Task: estimate the r2SCAN result for zincblende BN.
Answer: cell volume per atom 6 Å³/atom
Experiment gives it a volume of 5.91 Å³/atom (diffraction).

Q: What does r2SCAN give for Cu3Ni4ZrO12 (space group Im-3)?
A: The maximum local magnetic moment is 0.93 Bohr magnetons, the magnetization is 0.32 T, the abs((N_↑ − N_↓)/(N_↑ + N_↓)) at E_F is 100 % and the energy of the lowest non-ferromagnetic order relative to the ferromagnetic state is 67 meV per magnetic atom.

Q: What does HSE06 give for sulvanite Cu3NbS4 (space group P-43m)?
A: The calculated band gap is 2.6 eV.

Q: What does the RPA on the bulk modulus (on r2SCAN's orbitals) give for AgZn2GaSe4 (space group I-42m)?
A: The bulk modulus in the random-phase approximation is 64.3 GPa.

Q: What does derived from DFT (r2SCAN) give for NaBiHf2O6 (space group Pmn2_1)?
A: The band gap of the r2SCAN starting point for G0W0 is 3.78 eV.

Task: estimate the r2SCAN result for ThBN (space group Cmcm).
Answer: magnetic moment 0.0 μB/atom

Task: estimate the HSE06 result for NaAl3Si3O11 (space group Cc).
Answer: calculated minimum direct band gap 5.47 eV

Q: What does HSE06 give for Ba9Sc2Si6O24 (space group R-3)?
A: The calculated band gap is 6.2 eV.

Task: estimate the derived from the RPA on the spins' coupling (on r2SCAN+U's orbitals) result for Mn2ZrF8·6H2O (space group C2/c) (remark: too small to rank the orders).
Answer: RPA stabilisation of the most favourable antiparallel state with respect to the ferromagnet 1.8 meV per magnetic atom

Q: What does HSE06 give for trirutile Bi2MgO6?
A: The calculated minimum direct band gap is 1.04 eV.
Measurements on it find a band gap of 1.66 eV (trirutile, powder, UV-Vis diffuse reflectance).

Task: estimate the HSE06 result for 1T-ZrS2.
Answer: calculated minimum direct band gap 2.59 eV

Q: What does r2SCAN give for Sr3Cu2Sc2O5S2 (space group I4/mmm)?
A: The E_f is -2.7 eV per atom.

Q: What does r2SCAN give for CaAg2Ge2 (space group I4/mmm)?
A: The incompressibility is 74 GPa.

Task: estimate the r2SCAN result for OsSi2 (space group Cmce).
Answer: ρ 9.66 g/cm3, energy relative to competing phases -105 meV per atom and cohesive energy (E_coh) 6.30 eV per atom
Experiment gives it a density of 9.66 g/cm³ (orthorhombic, X-ray density, X-ray diffraction).

Task: estimate the r2SCAN result for the (211) face of VPt8 (space group I4/mmm).
Answer: vacuum work function 5.1 eV

Task: estimate the r2SCAN result for Cu2GaAlS4 (space group I-4).
Answer: magnetic moment 0.0 μB/atom

Q: What does r2SCAN give for Ta4Fe3 (space group P6/mmm)?
A: The incompressibility is 199 GPa.

Q: What does HSE06 give for ullmannite-type IrSbSe (space group P2_13)?
A: The E_f is -0.7 eV per atom.

Task: estimate the HSE06 result for ferroelectric BaAl2O4.
Answer: calculated minimum direct band gap 5.85 eV
As measured, it has an optical gap of 6.5 eV (roughly, at 10 K, by ultraviolet excitation spectroscopy, on a powder).

Task: estimate the HSE06 result for GeSb4Se4 (space group P-3m1).
Answer: calculated band gap 0.0 eV

Q: What does r2SCAN give for Fe15Pd (space group Pm-3m)?
A: The incompressibility is 181 GPa.

Q: What does r2SCAN give for CoMnN2 (space group R3m)?
A: The E_f is -0.2 eV per atom.

Q: What does the RPA on formation and cohesion (on r2SCAN's orbitals) give for K2NaSb (space group P63/mmc)?
A: The E_f (RPA) is -0.56 eV per atom.

Task: estimate the r2SCAN result for the (130) face of Zr3HgO (space group Cmcm).
Answer: vacuum work function 3.7 eV